First-principles data

Within MACE-MPA-0 (machine-learned potential), the V-Rh compound VRh3 (space group Pm-3m) (+1.6% uniaxial strain parallel to [001]) is found to have a mean atomic volume of 14.0 Å^3/atom. As measured, unstrained VRh3 (Pm-3m) has a volume of 13.55 Å³/atom (diffraction). Within CHGNet 0.3.0 (machine-learned potential), calcite-type CoCO3 is found to have a mean atomic volume of 9.7 Å^3/atom. Experiment gives it a volume of 9.37 Å³/atom (diffraction).